Simulation summary

With PET-OMat-S+D3(BJ) (machine-learned potential), we obtain for wurtzite CdTe (P63mc) a volume of 34.7 Å³/atom. Experiment gives CdTe (F-43m) a volume of 34.01 Å³/atom (diffraction).

Calculations on LiAuSn (P63/mmc) with SevenNet-l3i5 (machine-learned potential) yield a volume of 20.0 Å³/atom. Experiment gives it a volume of 19.01 Å³/atom (diffraction).

Calculations on BiSSbTe2 (Cm, No. 8) with PBEsol yield a volume of 29.7 Å³/atom.

With PET-MAD-S 1.6 (machine-learned potential), we obtain for InS (Fm-3m) a volume of 22.4 Å³/atom. Measurements on InS (Pnnm) find a volume of 23.29 Å³/atom (diffraction).

Calculations on N2TaW (P3m1, No. 156) with PBEsol yield a volume of 12.3 Å³/atom.

Calculations on Co2NiSi6 (P-3m1) with PET-OMat-S (machine-learned potential) yield a volume of 12.9 Å³/atom.

With PET-OMat-S (machine-learned potential), we obtain for N3NbTi2 (Immm, No. 71) a volume of 10.1 Å³/atom.

With r²SCAN, we obtain for Au4BaGa (P6/mmm, No. 191) a volume of 23.4 Å³/atom.

Calculations on O3TiV (R3c, No. 161) with PBE yield a volume of 10.3 Å³/atom.

Calculations on Hg2SeTe (P3m1) with Stillinger-Weber (force field) yield a volume of 30.8 Å³/atom.

With PET-MAD-S 1.6+D3(BJ) (machine-learned potential), we obtain for AlAs3Ga3In2P3 (P1, No. 1) a volume of 22.9 Å³/atom.

With PBEsol, we obtain for ordered PbSe0.5S0.5 (P4/mmm, No. 123) a volume of 27.0 Å³/atom.

With MACE-MPA-0 (machine-learned potential), we obtain for AlGaInO6Sc (Cm, No. 8) a volume of 12.0 Å³/atom.

With PBE, we obtain for PbS2Sn (P4/mmm, No. 123) a volume of 26.0 Å³/atom.

Calculations on Hf3N4 (I-43d, No. 220) with PBEsol yield a volume of 15.2 Å³/atom.

With GFN1-xTB (tight binding), we obtain for ordered In0.2Ga0.8P (I-4, No. 82) a volume of 23.0 Å³/atom.

Calculations on NiSi2Zr (Pmn21, No. 31) with PET-OMAD-S (machine-learned potential) yield a volume of 14.0 Å³/atom.

With PBE, we obtain for ordered Ga0.75Al0.25P (I-42m, No. 121) a volume of 21.2 Å³/atom.

Calculations on AlGa5P6 (P31m, No. 157) with PET-OMat-S (machine-learned potential) yield a volume of 20.9 Å³/atom.

Calculations on AlCu (P4/mmm, No. 123) with PBEsol yield a volume of 13.7 Å³/atom. Experimentally, AlCu (C2/m) has a volume of 14.03 Å³/atom (diffraction).

Calculations on As2Br3Ca6Cl2I (Pmm2, No. 25) with PBEsol yield a volume of 28.7 Å³/atom.

With MACE-MPA-0 (machine-learned potential), we obtain for O4SbTa (Pnna, No. 52) a volume of 14.3 Å³/atom. Measurements on it find a volume of 13.37 Å³/atom (diffraction).

With PET-OMat-S (machine-learned potential), we obtain for Ga4In2La (Cmm2, No. 35) a volume of 23.3 Å³/atom.

Calculations on CTa (Immm, No. 71) with PET-MAD-S 1.6 (machine-learned potential) yield a volume of 11.1 Å³/atom. Measurements on CTa (Fm-3m) find a volume of 11.04 Å³/atom (diffraction).

Calculations on BaS2 (C2/c, No. 15) with PBE+D3 yield a volume of 29.4 Å³/atom. In experiments on BaS2 (C2/c), the volume is 29.04 Å³/atom (diffraction).

With PBE, we obtain for O4TaTi (Cmmm, No. 65) a volume of 11.4 Å³/atom.

Calculations on AgCuO (Cmme, No. 67) with PBEsol (remark: doubtful: it relaxed to a cell whose proportions differ from the given one's by over 8%) yield a volume of 14.6 Å³/atom.

With LDA, we obtain for Al2As5GaIn2 (C2, No. 5) a volume of 24.5 Å³/atom.

Calculations on Ti2WSi6 (C222) with PET-OMAD-S (machine-learned potential) yield a volume of 13.6 Å³/atom.

Calculations on Ni12AlGeSi2 (I4/mmm) with PBE yield a volume of 11.1 Å³/atom.

Calculations on Al2GaSb3 (P3m1, No. 156) with PET-OMat-S (machine-learned potential) yield a volume of 30.2 Å³/atom.

With PET-OMAD-S (machine-learned potential), we obtain for Te4Zr5 (I4/m, No. 87) a volume of 24.4 Å³/atom. Experiment gives it a volume of 24.74 Å³/atom (293 K, diffraction).